Compound	Symmetry	Case	experimental value	Method	Remark	Result
Hf3 N1	R-3c, no. 167	-	-	PBEsol	-	formation energy -1.01 eV/atom
(11-20) Cu1 Ga1 Te2 surface	P3m1, no. 156	6.4 Å film	Cu1 Ga1 Te2 (I-42d): band gap = 1.24 eV (300 K, p-type)	HSE06	-	calculated band gap 1.17 eV
Se1 Te7 Zn8	P3m1, no. 156	neutral Zn vacancy (site 3 of 8), 48-atom cell, from the pure elements	-	PET-OMat-S (machine-learned potential)	-	formation energy 2.18 eV
(100) matlockite-type GdOCl surface	-	5.8 Å film	-	HSE06	-	largest spin moment on one atom 6.852 μB
Ag6 Pt5	C2/m, no. 12	-	-	r2SCAN	-	formation energy -0.04 eV/atom
Cd2 Pb6 Se1 Te7	Pm, no. 6	neutral O interstitial, 32-atom cell, from the pure elements	-	SevenNet-l3i5 (machine-learned potential)	-	formation energy -0.81 eV
Ac2CoSnO6	C2/m	neutral Co-on-Ac antisite, 30-atom cell	-	r2SCAN	not the ground state; doubtful	calculated widest gap near the Fermi level 1.078 eV; calculated gap between filled and empty levels 0.000 eV
In3Sn	P4/mmm	neutral Sn vacancy, 32-atom cell, In-rich	-	PBEsol	doubtful	formation energy 0.43 eV
Mg1 Mo1 O4	Cmcm, no. 63	S substituting for O (3-fold site), 1 in 24	undoped Mg1 Mo1 O4 (C2/m): band gap = 4.97 eV (single crystal, optical absorption edge)	HSE06	-	calculated widest gap near the Fermi level 4.304 eV; calculated gap between filled and empty levels 4.304 eV
As1 Ca1 Se3	P1, no. 1	S substituting for As (site 1 of 2), 1 in 6	-	PBEsol	-	substitution energy 0.93 eV
Ce1 Ni1 Sb2	P4/nmm, no. 129	-	-	HSE06	doubtful: it includes the strain energy of another functional's geometry	formation energy -0.85 eV/atom
Au1 Pd1	C2/m, no. 12	neutral O interstitial, 36-atom cell	-	HSE06	-	density of states within about 0.4 eV of the Fermi level 0.398 states/eV per atom